ZrWCoSi2 (I-4m2) by r²SCAN (remark: without LO-TO splitting) → highest zone-center phonon 511 cm⁻¹
Hf2TaSn (Cmcm) by GGA-PBEsol (remark: without LO-TO splitting) → highest zone-center phonon 200 cm⁻¹
hexagonal WSi2 by SevenNet-0 (machine-learned potential) (remark: without LO-TO splitting) → highest zone-center phonon 314 cm⁻¹; vs experiment: WSi2 (I4/mmm): highest zone-centre phonon = 450 cm⁻¹ (film, Raman scattering)
LiBC (P-6m2) by GGA-PBEsol (remark: without LO-TO splitting) → highest zone-center phonon 1183 cm⁻¹; vs experiment: LiBC (hexagonal layered, P63/mmc): highest zone-centre phonon = 1174 cm⁻¹ (powder, 300 K, infrared reflectivity with oscillator fit)
CdSbCl (P21/m) by rVV10 (remark: without LO-TO splitting) → highest zone-center phonon 192 cm⁻¹
In2ZrF6 (P-3m1) by optB88-vdW (remark: without LO-TO splitting) → highest zone-center phonon 549 cm⁻¹
L12 FePt3 (Pm-3m) by HSE (remark: not the ground state; without LO-TO splitting) → highest zone-center phonon 190 cm⁻¹
In2Al2PBi3 (P3m1) by r²SCAN (remark: without LO-TO splitting) → highest zone-center phonon 401 cm⁻¹
CaNi2GaSi (I4mm) by PET-OMat-S (machine-learned potential) (remark: without LO-TO splitting) → highest zone-center phonon 360 cm⁻¹
Nb4Pd (C2/m) by r²SCAN (remark: without LO-TO splitting) → highest zone-center phonon 219 cm⁻¹
Sc2MnNi2Sn (P-3m1) by r²SCAN (remark: without LO-TO splitting) → highest zone-center phonon 270 cm⁻¹
YCoGa2 (Cmcm) by MACE-MPA-0 (machine-learned potential) (remark: without LO-TO splitting) → highest zone-center phonon 202 cm⁻¹